DFT results

Ga₂P₂Sr (R-3m) by HSE06 → calculated direct gap Eg,dir 0.977 eV
BaGaH₅ (P2₁) by DD-RSH-CAM → calculated direct gap Eg,dir 5.418 eV
CuGaSTe (I2₁2₁2₁) by r²SCAN → calculated direct gap Eg,dir 0.678 eV
Bi₂Se₆Sr₃ (R-3m) by rVV10 → calculated direct gap Eg,dir 0.576 eV
ordered Cd₀.₂₅Hg₀.₂₅Zn₀.₅S (Cm), uniaxial strain ∥ [010]: +0.75% by AM05 → calculated direct gap Eg,dir 0.973 eV
Ag₂GeMgS₄ (P-42m), with the lattice vectors of MgAg₂SnS₄ by HSE06 → calculated direct gap Eg,dir 1.832 eV
Sr2Bi2O7 (Imma), +1% biaxial strain in the (010) plane, other dimensions held by HSE06 → calculated direct gap Eg,dir 1.782 eV, strain energy per atom 2.575 meV per atom, direction-averaged in-plane stress σip (positive for tension) 2.691 GPa
F₆IRb (R-3) by DD-RSH-CAM → calculated direct gap Eg,dir 7.813 eV
Br₂Cl₄Rb₂Zr (I4/m) by rSCAN → calculated direct gap Eg,dir 3.712 eV [measured: Br2Cl4Rb2Zr (alloy, Fm-3m): optical gap = 3.78 eV (optical band gap)]
CsZnP (P-6m2) by DSH → calculated direct gap Eg,dir 1.580 eV
Kr (krypton) (P6₃/mmc), pressure: 1 GPa by ωB97X → calculated direct gap Eg,dir 13.04 eV [measured: Kr (Fm-3m) at ambient pressure: band gap = 11.6 eV (exciton series limit in absorption and reflection)]
cristobalite-type NOP (I2₁2₁2₁) by SCAN → calculated direct gap Eg,dir 6.268 eV
Ga3NP2 (Imm2) by B1WC → calculated direct gap Eg,dir 1.214 eV
ordered Ga₁.₅Al₁.₅P₂Bi (Pmm2), with the lattice vectors of Ga₃Al₃P₄Sb₂ by HSE06 → calculated direct gap Eg,dir 0.878 eV
AlN (aluminum nitride) (F-43m) by evGW0@r²SCAN → calculated direct gap Eg,dir 6.433 eV [measured: AlN (F-43m): smallest direct gap = 5.93 eV (film, spectroscopic ellipsometry)]
PdP₂ (palladium diphosphide) (C2/c), -2.4% [001] uniaxial strain, lateral dimensions fixed by evGW0@r²SCAN → calculated direct gap Eg,dir 0.969 eV
α-lead(II) oxide (P4/nmm), +1.6% [100] uniaxial strain, lateral dimensions fixed by LDA → calculated direct gap Eg,dir 2.199 eV [measured: unstrained PbO (P4/nmm): smallest direct gap = 2.84 eV (300 K, optical absorption)]
AuLaOS (Cmme) by GW (G₀W₀@HSE06) → calculated direct gap Eg,dir 1.689 eV
ScInTe3 (Cmc21) by HSE06+D3(BJ) → calculated direct gap Eg,dir 1.127 eV, directionally averaged hole effective mass (harmonic mean) 0.328 m_e
HgZn3S4 (Cm), at 1.5 GPa by r²SCAN → calculated direct gap Eg,dir 1.677 eV
MgCN2 (R-3m), +2% biaxial strain in the (0001) plane, other dimensions held by MVS → calculated direct gap Eg,dir 5.557 eV
Cu₂GaO₄Sc (P-3m1), pressure: 4 GPa by DD-RSH-CAM → calculated direct gap Eg,dir 4.735 eV
YTeBr (Pmmn), +2% biaxial strain in the (001) plane, other dimensions held by HSE06+D3 → calculated direct gap Eg,dir 2.412 eV, strain energy per atom 7.132 meV per atom, direction-averaged in-plane stress σip (positive for tension) 1.592 GPa
Cd₂PbS₃ (Imm2) by HSE06 → calculated direct gap Eg,dir 2.661 eV
ZnN2F2 (C2/m), at 2 GPa by LDA → calculated direct gap Eg,dir 4.858 eV
AlIn₂Sb₃ (C222₁) by rSCAN → calculated direct gap Eg,dir 0.626 eV
GeOs (P2₁3) by SOGGA11-X → calculated direct gap Eg,dir 2.676 eV
ordered SrS₀.₅Se₀.₅ (R-3m) by LDA → calculated direct gap Eg,dir 2.528 eV
PSrZn (C2/m) by SCAN → calculated direct gap Eg,dir 1.087 eV
Hg₄PbSe₄Te (Imm2) by HSEsol → calculated direct gap Eg,dir 0.396 eV
Au₂K₂Te₄Th (C2/m) by HSE06 → calculated direct gap Eg,dir 1.164 eV
ordered In₀.₇₅Al₀.₂₅P (R3m), with the lattice vectors of In₃AlAs₄ by HSE06 → calculated direct gap Eg,dir 1.186 eV [measured: In0.75Al0.25P (alloy, P63mc): band gap = 2.05 eV (nanostructure, 300 K, cathodoluminescence)]